PBEsol+DMFT predicts that the (110) surface of SrCoTeO$_{5}$ (No. 15) (10.4 Å film) has a calculated E$_{g}$ of 2.39 eV.
r2SCAN+rVV10 predicts that a 2D slab of Zr$_{3}$TaSe$_{8}$ (No. 166) (2 layers) has a calculated E$_{g}$ of 0.00 eV.
r²SCAN gives the (11-20) surface of In$_{2}$Al$_{2}$N$_{3}$P (No. 156) (8.5 Å film) a calculated E$_{g}$ of 0.60 eV.
PBEsol+D3(BJ) predicts that LiAlO2 (R3m) has a calculated E$_{g}$ of 1.95 eV.
HSE predicts that the (100) surface of Sc$_{4}$SiTe$_{3}$ (No. 139) (5.7 Å film) has a calculated E$_{g}$ of 0.00 eV.
vdW-DF gives the (010) surface of La$_{6}$Te$_{3}$SeS$_{2}$ (No. 12) (12.9 Å film) a calculated E$_{g}$ of 0.00 eV.
vdW-DF2 predicts that ScAsS$_{4}$ (No. 2) has a calculated E$_{g}$ of 0.94 eV.
HSEsol predicts that the (11-20) surface of Rb2NaIrCl6 (P-3m1) (14.0 Å film) has a calculated E$_{g}$ of 3.37 eV.
HSE06+D3(BJ) gives Pd$_{2}$GeO$_{6}$ (No. 12) a calculated E$_{g}$ of 2.86 eV.
GGA-PBEsol gives the (100) surface of Sr$_{2}$Ni$_{3}$ (No. 71) (4.2 Å film) a calculated E$_{g}$ of 0.00 eV.
HISS predicts that VMo3Ru12 (Imm2) has a calculated E$_{g}$ of 0.00 eV.
HSE12s predicts that W2MoGe3Si3 (I4mm) has a calculated E$_{g}$ of 0.00 eV.
HISS gives SrCaScAg$_{4}$Ge$_{3}$ (No. 24) a calculated E$_{g}$ of 0.00 eV.
In the lab, Pd2Si (P-62m) shows a band gap of 0 eV (a metal, no gap). HSEsol predicts that palladosilicide (Pd$_{2}$Si) has a calculated E$_{g}$ of 0.00 eV.
r²SCAN gives La$_{3}$Pt$_{2}$AuIn$_{3}$ (No. 189) a calculated E$_{g}$ of 0.00 eV.
In the lab, BN (hexagonal, P63/mmc) shows a band gap of 5.9 eV (monolayer, 298 K, approximate value). rev-vdW-DF2 gives a 2D slab of hexagonal BN (5 layers) a calculated E$_{g}$ of 4.20 eV.
rSCAN predicts that PbSnSSe (No. 166) (remark: doubtful: the gap is so narrow that the bands may be crossed or inverted) has a calculated E$_{g}$ of 0.10 eV.
Experimentally, bulk SnTe (NaCl type, Fm-3m) has a band gap of 0.3 eV. mBEEF gives the (11-20) surface of SnTe (No. 194) (10.8 Å film) a calculated E$_{g}$ of 0.00 eV.
LDA gives YZrB$_{4}$ (No. 191) a calculated E$_{g}$ of 0.00 eV.
optB86b-vdW predicts that MgSc$_{2}$O (No. 160) has a calculated E$_{g}$ of 0.00 eV.
GGA-PBEsol predicts that NiCu3Al6 (P3m1) has a calculated E$_{g}$ of 0.00 eV.
HSE predicts that Fr6Rb2Cu5Ag3 (Fmmm) has a calculated E$_{g}$ of 0.00 eV.
GGA-PBEsol gives LaYNi$_{2}$Ge$_{4}$ (No. 38) a calculated E$_{g}$ of 0.00 eV.
HSE03+SOC predicts that the (100) surface of CaMgGe (No. 62) (11.1 Å film) has a calculated E$_{g}$ of 0.30 eV.
In experiments on bulk TaRuSi (Ima2), the band gap is 0 eV (a metal, no gap). GGA-PBEsol predicts that the (010) surface of TaRuSi (No. 62) (5.8 Å film) has a calculated E$_{g}$ of 0.00 eV.
HSE03 gives Nb$_{3}$Ge$_{2}$ (No. 127) a calculated E$_{g}$ of 0.00 eV.
r²SCAN predicts that Nb$_{5}$Mo (No. 12) has a calculated E$_{g}$ of 0.00 eV.
HSE gives Sc$_{4}$Cu$_{4}$Al$_{4}$In$_{3}$Sn (No. 71) a calculated E$_{g}$ of 0.00 eV.
HSE12s gives ZrNb5Ir2 (P-4m2) a calculated E$_{g}$ of 0.00 eV.
HSE gives SrMgZn$_{3}$O$_{5}$ (No. 8) a calculated E$_{g}$ of 3.15 eV.
HSE06+D3(BJ) predicts that a 2D slab of Hf$_{3}$TaSe$_{8}$ (No. 10) (2 layers) has a calculated E$_{g}$ of 0.00 eV.
In experiments on bulk EuNiGe3 (I4mm), the band gap is 0 eV (metallic, no gap). GGA-PBEsol predicts that the (100) surface of EuNiGe3 (I4mm) (4.3 Å film) has a calculated E$_{g}$ of 0.00 eV.